[LDA] Sr2TiGeO6 in #225, using the Sr2HfGeO6 cell parameters (remark: doubtful): directional harmonic mean hole mass ⟨1/mh*⟩⁻¹ = 1.141 m0
[LDA] HfGe2SiO8 in #35: mass density = 6.962 g/cm³, average nearest-neighbor distance = 1.836 Å, lattice constant a = 6.201 Å, length of lattice vector b = 6.338 Å, c = 5.824 Å, mean Hf-site bond distance (CN = 6) = 2.024 Å
[PBE] m-Li2ZrO3, (001) plane strained biaxially by +1%, remaining dimensions unchanged: calculated direct band gap = 3.934 eV [expt.: unstrained Li2ZrO3 (C2/c): smallest direct gap = 5.5 eV (powder, UV-vis diffuse reflectance)]
[PBEsol] ordered Hf0.5Zr0.5O2 in #115, (001) biaxial strain, ε = +1.5%: elastic strain energy = 8.455 meV atom⁻¹, average of the two in-plane principal stresses (tension taken as positive) = 8.463 GPa
[PBE] zirconium cobalt phosphide (ZrCo2P12) in #15: mean atomic volume = 15.5 Å^3/atom
[PBEsol] BaSrHfZrO6 in #166, ε_[1-100] = +2%, uniaxial: elastic strain energy = 3.942 meV atom⁻¹, uniaxial stress (+ tensile, − compressive) = 4.607 GPa
[revTPSS] Al2AsN in #8, (010) biaxial strain, ε = +0.5%: average DOS within approximately ±0.2 eV of the Fermi level = 0.041 states/eV per atom
[PBEsol] barium calcium titanium oxide (BaCaTi2O6) in #225: mean atomic volume = 12.0 Å^3/atom
[r²SCAN] lithium tantalum oxide (LiTaO3) in #14: calculated band gap Eg = 4.52 eV [expt.: LiTaO3 (R3c): band gap = 4.7 eV]
[PBE] lanthanum yttrium aluminum oxide (LaYAl2O6) in #121, (001) biaxial strain, ε = -3%: mean atomic volume = 10.4 Å^3/atom
[PBE+U] NaV4O8 in C2/m: lattice constant a = 10.42 Å, length of lattice vector b = 5.931 Å, c = 6.653 Å, conventional-cell β = 119.7 degrees
[SevenNet-l3i5 (machine-learned potential)] potassium lanthanum zirconium oxide (KLaZr2O6) in #123: B0 = 154 GPa
[HSE06@PBE] potassium bismuth zirconium oxide (KBiZr2O6) in #12: calculated band gap Eg = 4.09 eV
[LDA] tin zinc sulfide (Sn6ZnS7) in #119, using the Cd6ZnS7 cell parameters: average nearest-neighbor distance = 2.444 Å, mean Sn-site bond distance (CN = 4) = 2.529 Å
[r²SCAN] intermetallic Ni2FeMo in #123 (remark: doubtful: it includes the strain energy of another functional's geometry): ΔHf = -0.01 eV/atom
[HSE06] corundum-type Mg4Ta2O9 in P-3c1: calculated band gap Eg = 5.90 eV